Calculated properties

PET-MAD-S 1.6 (machine-learned potential) gives trigonal Ge3 Si1 Sn4 (space group #156) (biaxial ε_∥ = +1.5%, (0001) plane) a mean atomic volume of 29.4 Å3/atom.

MACE-MPA-0 (machine-learned potential) gives monoclinic Nb1 O5 Ta1 (space group #11) a mean atomic volume of 14.5 Å3/atom.

PBEsol gives Si2CGe (space group P3m1) (+2% biaxial strain in the (0001) plane) a mean atomic volume of 16.2 Å3/atom.

MACE-MPA-0 (machine-learned potential) predicts that rhombohedral Gd1 Na1 S1 Se1 (space group #160) (biaxial ε_∥ = -1.5%, (0001) plane) has a mean atomic volume of 24.6 Å3/atom.

PW91 gives HfTi3O8 (space group Cm) a mean atomic volume of 12.8 Å3/atom.

PBEsol gives cubic Bi3 Sr1 (space group #221) a mean atomic volume of 31.0 Å3/atom.

r²SCAN gives cubic Co1 Cu1 Nb6 (space group #200) a mean atomic volume of 16.3 Å3/atom.

PBEsol gives tetragonal Bi1 Nb1 O8 Si2 (space group #119) (uniaxial strain ε = +0.75% along [001]) a mean atomic volume of 11.8 Å3/atom.

PBEsol gives tetragonal F1 H1 K2 (space group #123) (biaxial ε_∥ = +3%, (110) plane) a mean atomic volume of 20.8 Å3/atom.

SevenNet-0 (machine-learned potential) gives Ti2ScBiO6 (space group R3) (remark: doubtful: it relaxed to a cell whose proportions differ from the given one's by over 8%) a mean atomic volume of 12.1 Å3/atom.

PBE predicts that cubic LaAlO3 (space group Pm-3m) has a mean atomic volume of 11.1 Å3/atom. As measured, it has a volume of 11.11 Å³/atom (diffraction).

PBE gives LiGe3O4 (space group Cmmm) (at 20 GPa) a mean atomic volume of 10.4 Å3/atom.

PET-MAD-S 1.6 (machine-learned potential) predicts that CsAgO (space group I4/mmm) (+1% biaxial strain in the (001) plane) has a mean atomic volume of 27.5 Å3/atom. Experimentally, unstrained CsAgO (I4/mmm) has a volume of 26.96 Å³/atom (diffraction).

PBEsol gives monoclinic Hf1 Si4 Ti2 W1 (space group #6) a mean atomic volume of 14.9 Å3/atom.

PW91 predicts that trigonal Al1 Ga1 N2 (space group #156) has a mean atomic volume of 11.4 Å3/atom.

PET-OMAD-S (machine-learned potential) gives hexagonal tungsten carbide (space group #187) (biaxial ε_∥ = -1.5%, (0001) plane) a mean atomic volume of 10.1 Å3/atom. Experimentally, unstrained WC (P-6m2) has a volume of 10.38 Å³/atom (300 K, diffraction).

PBEsol predicts that hexagonal SiC (silicon carbide) (space group #194) has a mean atomic volume of 8.3 Å3/atom. When SiC (R3m) is measured, the volume is 10.36 Å³/atom (diffraction).

PBEsol gives In2PAs (space group P3m1) (+3% biaxial strain in the (0001) plane) a mean atomic volume of 27.9 Å3/atom.

MACE-MPA-0 (machine-learned potential) gives monoclinic Ge1 O6 Si1 W1 (space group #3) (remark: doubtful: it relaxed to a cell whose proportions differ from the given one's by over 8%) a mean atomic volume of 17.5 Å3/atom.

PBE+U gives cubic Al2 Gd3 Ni6 (space group #229) a mean atomic volume of 16.4 Å3/atom. In experiments on it, the volume is 16.43 Å³/atom (diffraction).

PBEsol gives orthorhombic Co2 Pd1 (space group #71) (biaxial ε_∥ = +1.5%, (001) plane) a mean atomic volume of 12.1 Å3/atom.

LDA predicts that β1-trinickel silicide has a mean atomic volume of 10.1 Å3/atom.

PBEsol predicts that tetragonal ZrGeO4 (zirconium germanate) (space group #119) has a mean atomic volume of 12.4 Å3/atom. Experiment gives ZrGeO4 (I41/a) a volume of 10.41 Å³/atom (diffraction).

PBE+D3(BJ) gives orthorhombic C1 Ge1 Sn2 (space group #25) a mean atomic volume of 21.4 Å3/atom.

LAK predicts that tetragonal Ge1 Si1 (space group #119) has a mean atomic volume of 17.0 Å3/atom.

rSCAN gives fcc Ir (space group Fm-3m) (at 10 GPa) a mean atomic volume of 13.8 Å3/atom. In experiments on Ir (Fm-3m) at ambient pressure, the volume is 14.15 Å³/atom (diffraction).

PBEsol predicts that PbSiS3 (space group R3c) (+1% uniaxial strain along [0001]) has a mean atomic volume of 26.9 Å3/atom.

MACE-MPA-0 (machine-learned potential) gives hexagonal In1 P3 Sc2 (space group #187) a mean atomic volume of 19.9 Å3/atom.

PBEsol gives β-tin nitride a mean atomic volume of 16.6 Å3/atom.

PBE predicts that NbZr3N4 (space group Cmmm) has a mean atomic volume of 11.8 Å3/atom.

r²SCAN predicts that monoclinic NaHSO4 (sodium bisulfate) (space group #14) has a mean atomic volume of 11.6 Å3/atom.

PET-MAD-S 1.6 (machine-learned potential) predicts that tetragonal Ba2 O6 Sn1 Ti1 (space group #123) (biaxial ε_∥ = -1.6%, (100) plane) has a mean atomic volume of 13.2 Å3/atom.